Computed values

We ran PBE0@PBE on the (010) surface of MgZn3O4 (Cm) (6.5 Å film) and found that its electron affinity is 3.48 eV.
As measured, SiO2 (amorphous) has an electron affinity of 0.9 eV (298 K). We ran r2SCAN+D3(BJ) on the (0 0 1) cristobalite SiO2 surface (P4_12_12, no. 92) (film thickness 8.7 Å) and found that its electron affinity is 4.30 eV.
When a (001) thin film of ScN (thickness of about 11 Å, with substitution of the outermost Sc by Y) is calculated with LAK, the electron affinity is 1.89 eV.
We ran PBEsol on the (111) surface of Mg3P2 (Pn-3m) (13.8 Å film) and found that its electron affinity is 3.15 eV.
When a 2D sheet of ordered In0.5Ga0.5Se is calculated with PBE (remark: doubtful), the electron affinity is 4.57 eV.
We ran PBEsol on the (11-20) surface of BeGeAs2 (P3m1) (7.6 Å film) and found that its electron affinity is 4.56 eV.
We ran PBE on the (1 0 0) BaCO3 surface (C2/m, no. 12) (film thickness 10.1 Å) and found that its electron affinity is 1.37 eV.
When a 2D sheet of BiInSe3 (R3m, no. 160) (layer number N = 1) is calculated with PBE0@PBE (remark: doubtful), the electron affinity is 4.08 eV.
When a 2D sheet of CdCl2 (R-3m, no. 166) (2-layer stack) is calculated with PBE+D3(BJ), the electron affinity is 4.19 eV.
When the (110) surface of NbP (I41md) (8.2 Å film) is calculated with LAK, the electron affinity is 3.87 eV.
We ran HSE06@PBE on the (11-20) ordered KPbP0.5Sb0.5 surface (P3m1, no. 156) (film thickness 4.4 Å) and found that its electron affinity is 2.61 eV.
When the (11-20) surface of Pb2SSe (R-3m) (4.2 Å film) is calculated with r²SCAN, the electron affinity is 3.03 eV.
When the (11-20) ordered In0.5Ga0.5Sb0.5As0.5 surface (R3m, no. 160) (film thickness 8.8 Å) is calculated with RPBE, the electron affinity is 3.89 eV.
When a sheet of tetradymite-type Sb2SeTe2 (R-3m) (2 layers) is calculated with PBE+D3(BJ), the electron affinity is 4.34 eV.
Experimentally, the (110) surface of GaP (F-43m) has an electron affinity of 3.45 eV (single crystal, (110) face, cleaved surface, approximate preliminary value, photoemission). We ran HSE06@PBE on the (1 1 0) 3C-GaP surface (film thickness 3.9 Å) and found that its electron affinity is 3.45 eV.
We ran WC on the (001) surface of HfGeO4 (P2/c) (4.9 Å film) and found that its electron affinity is 2.91 eV.
When a sheet of MnBi2S2Te2 (R3m) (1 layer) is calculated with rev-vdW-DF2 (remark: doubtful), the electron affinity is 3.97 eV.
As measured, Li3Sb (hexagonal, P63/mmc) has an electron affinity of 2.9 eV (n-type photocathode). We ran LAK on the (11-20) Li3Sb surface (P6_3/mmc, no. 194) (film thickness 11.4 Å) and found that its electron affinity is 3.18 eV.
When a 2D sheet of ordered Hf0.5Zr0.5O2 (C2/m, no. 12) (2-layer stack) is calculated with HSE06@PBE, the electron affinity is 2.74 eV.
In the lab, TlI (Cmcm) shows an electron affinity of 3 eV (p-type). When a 2D sheet of yellow TlI (layer number N = 1) is calculated with LDA, the electron affinity is 2.72 eV.
When the (11-20) Cd2PI surface (P3m1, no. 156) (film thickness 6.5 Å) is calculated with revTPSS, the electron affinity is 3.61 eV.
When a 2D sheet of CdBr2 is calculated with r²SCAN, the electron affinity is 3.66 eV.
When the (11-20) B2NP surface (P3m1, no. 156) (film thickness 7.2 Å) is calculated with PBE, the electron affinity is 3.90 eV.
When the (11-20) ordered In0.5Ga0.5P surface (P3m1, no. 156) (film thickness 6.0 Å) is calculated with PBEsol+D3, the electron affinity is 4.40 eV.
We ran r²SCAN on the (10-11) A-type Sc2O3 surface (film thickness 10.3 Å) and found that its electron affinity is 1.74 eV.
When the (010) surface of NaNO2 (Imm2) (11.0 Å film) is calculated with PBE, the electron affinity is 4.28 eV.
Measurements on SnS2 (P-3m1) find an electron affinity of 4.16 eV (single crystal, 300 K, slight surface contamination, possible band bending, XPS and IPES). We ran HSE06@PBE on a 2D sheet of 4H-SnS2 (P6_3mc, no. 186) (2-layer stack) and found that its electron affinity is 5.06 eV.
When a 2D sheet of ordered In0.5Ga0.5S (R3m, no. 160) (3-layer stack) is calculated with PBE+D3(BJ) (remark: doubtful), the electron affinity is 5.10 eV.
Measurements on CuGaSe2 (I-42d) find an electron affinity of 4 eV. When the (1 1 0) chalcopyrite CuGaSe2 surface (I-42d, no. 122) (film thickness 7.9 Å) is calculated with HSE06+D3(BJ), the electron affinity is 3.65 eV.
In the lab, WS2 (R3m) shows an electron affinity of 3.62 eV (film, 1 layer, inverse photoemission with UPS). When a sheet of WS2 (P63/mmc) (4 layers) is calculated with LDA, the electron affinity is 4.43 eV.
We ran r²SCAN on the (10-10) In5GaN6 surface (P31m, no. 157) (film thickness 5.2 Å) and found that its electron affinity is 4.65 eV.
In the lab, Sb2Se3 (Pnma) shows an electron affinity of 4.15 eV. When a 2D sheet of rhombohedral Sb2Se3 (R-3m, no. 166) (layer number N = 1) is calculated with PBE+D4, the electron affinity is 4.79 eV.